Simulation summary

At the PET-OMat-S (machine-learned potential) level, Mo5Mn3 (space group P4/mmm) shows a B0 of 163 GPa.
At the PET-MAD-S 1.6 (machine-learned potential) level, CaGeLaSn (space group Amm2) shows a B0 of 50 GPa.
According to r2SCAN, AlCNb₂ (space group P6₃/mmc) (on the lattice of Zr2AlC) has a B0 of 67 GPa. As measured, unstrained AlCNb2 (P63/mmc) has a bulk modulus of 208 GPa (powder, synchrotron X-ray diffraction in diamond-anvil cell).
At the PBEsol level, Ni₂SbSn (space group P-6m2) shows a B0 of 132 GPa.
At the PBEsol level, CoMn (space group P4/mmm) shows a B0 of 249 GPa.
At the PBEsol level, BiLa₂O₄Te₂Y (space group Amm2) shows a B0 of 76 GPa.
At the HSEsol+SOC level, rock-salt gallium(III) arsenide (space group Fm-3m) shows a B0 of 91 GPa. In experiments on GaAs (cubic, F-43m), the bulk modulus is 75 GPa.
At the PET-OMat-S (machine-learned potential) level, zircon-type ytterbium orthovanadate shows a B0 of 136 GPa. When it is measured, the bulk modulus is 141 GPa (powder, high-pressure X-ray diffraction in methanol-ethanol).
At the PBEsol level, bismuth oxytelluride (Bi₂O₂Te) (space group I4/mmm) shows a B0 of 80 GPa.
At the PET-OMat-S (machine-learned potential) level, Cu₃Na₃P₂S₈ (space group P1) shows a B0 of 42 GPa.
At the MACE-MPA-0 (machine-learned potential) level, FeS₄Zn₃ (space group I-42m) shows a B0 of 69 GPa.
At the HSE06 level, Mg3Cu4Ga (space group I4/mmm) shows a B0 of 77 GPa.
According to PET-OMat-S (machine-learned potential), Co₅Ge₄Ti (space group P4/mmm) has a B0 of 147 GPa.
According to PBEsol, Al₇CoCu₆ (space group P2/m) has a B0 of 139 GPa.
At the PET-OMat-S+D3(BJ) (machine-learned potential) level, ordered HgAs₀.₇₅P₁.₂₅ (space group P1) shows a B0 of 53 GPa.
According to PET-OMat-S (machine-learned potential), ordered LaAs₀.₈Sb₀.₂ (space group Immm) has a B0 of 61 GPa.